InBi (R-3m) was studied in PBE, where its volume equals 30 Å³/atom. Experimentally, InBi (P4/nmm) has a volume of 29.88 Å³/atom (diffraction).
AgLi4Cl5 (R-3m, rhombohedral) was studied in PET-OMAD-S (machine-learned potential), where its volume equals 17 Å³/atom.
Zr2InS3 (P-3m1) (at 0.5 GPa) was studied in MACE-MPA-0 (machine-learned potential), where its volume equals 21 Å³/atom.
Within CHGNet 0.3.0+D3(BJ) (machine-learned potential), GaIn3P4 (R3m, rhombohedral) (under biaxial strain of -1.6% in the (0001) plane) is found to have a volume of 23 Å³/atom.
Within PBE, Fe2CaSrO6 (P4/mmm, tetragonal) is found to have a volume of 11 Å³/atom.
Within r2SCAN, ZnSnN2 (Pm) is found to have a volume of 14 Å³/atom.
Within PBEsol, pyrite-type NiS2 (Pa-3) is found to have a volume of 14 Å³/atom. In experiments on NiS2 (Pa-3), the volume is 15.32 Å³/atom (295 K, diffraction).
LiNaO4 (P2/m, monoclinic) was studied in SevenNet-l3i5 (machine-learned potential), where its volume equals 11 Å³/atom.
CdPdP4 (Pc, monoclinic) was studied in PW91, where its volume equals 19 Å³/atom.
Within SevenNet-0 (machine-learned potential), Mn6FeNi7 (P4/mmm) (-1.5% biaxial strain in the (001) plane) (remark: doubtful: it relaxed to a cell whose proportions differ from the given one's by over 8%) is found to have a volume of 12 Å³/atom.
Within PBE+U, GdBa4As2P2 (Cmce, orthorhombic) is found to have a volume of 32 Å³/atom.
Cu2LuLaO4 (C2/m, monoclinic) was studied in PBE, where its volume equals 16 Å³/atom.
CuAl (Pm-3m, cubic) was studied in LAK, where its volume equals 13 Å³/atom. As measured, CuAl (C2/m) has a volume of 14.03 Å³/atom (diffraction).
Within PBE+D3, SnGe (R3m) (+1.6% biaxial strain in the (0001) plane) is found to have a volume of 31 Å³/atom.
CuNiSeTe (R3m) (at 12 GPa) was studied in PET-MAD-S 1.6 (machine-learned potential), where its volume equals 16 Å³/atom.
Within rev-vdW-DF2, MoNb3S8 (Pmm2, orthorhombic) (uniaxial [001] strain of -1%) is found to have a volume of 19 Å³/atom.
CrB-type strontium monosilicide (under biaxial strain of +2.4% in the (100) plane) was studied in PET-OMAD-S (machine-learned potential), where its volume equals 28 Å³/atom. As measured, unstrained SrSi (Cmcm) has a volume of 27.64 Å³/atom (diffraction).
Within rev-vdW-DF2, MoSeTe (P-3m1, trigonal) is found to have a volume of 23 Å³/atom.
Within LDA, CaTiSiO5 (C2/c) (+3% biaxial strain in the (100) plane) is found to have a volume of 12 Å³/atom. In experiments on unstrained CaTiSiO5 (C2/c), the volume is 11.49 Å³/atom (diffraction).
Within PBE, Al4YN5 (I4/m, tetragonal) is found to have a volume of 10 Å³/atom.
Within Stillinger-Weber (force field), ZnHgSTe (R3m, rhombohedral) (at p = 6 GPa) is found to have a volume of 25 Å³/atom.
Ga4AlAsSb4 (Cm) was studied in PBE, where its volume equals 29 Å³/atom.
Ta2Nb4AsP5 (Imm2) (-0.75% biaxial strain in the (001) plane) was studied in PBEsol, where its volume equals 16 Å³/atom.
Within PBE, B1 rubidium chloride (under biaxial strain of +1.5% in the (001) plane) is found to have a volume of 38 Å³/atom. Experiment gives unstrained RbCl (Fm-3m) a volume of 35.63 Å³/atom (diffraction).